At the DFT (PBE) level, the cobalt titanium oxide CoTiO3 (R-3, #148) (-3% biaxial strain in the (10-10) plane) shows a maximum site-projected spin moment of 2.409 μB, a strain-induced change in total energy of 15.09 meV/atom and an average in-plane stress (tensile positive) of -7.794 GPa. In the lab, CoTiO3 (R-3) shows an ordered moment of 3.08 μB (for Co, at 1.5 K, by neutron diffraction, on a powder).
At the PBE+U level, the iron cobalt aluminum oxide Fe2Co2Al2O9 (Pbam, #55) shows a maximum site-projected spin moment of 4.200 μB.
According to r2SCAN meta-GGA, CuCrGeO4 (P6_222, #180) has a maximum site-projected spin moment of 3.200 μB.
According to r2SCAN meta-GGA, the barium iron aluminum oxide Ba2FeAl6O12 (R-3, #148) has a maximum site-projected spin moment of 3.710 μB.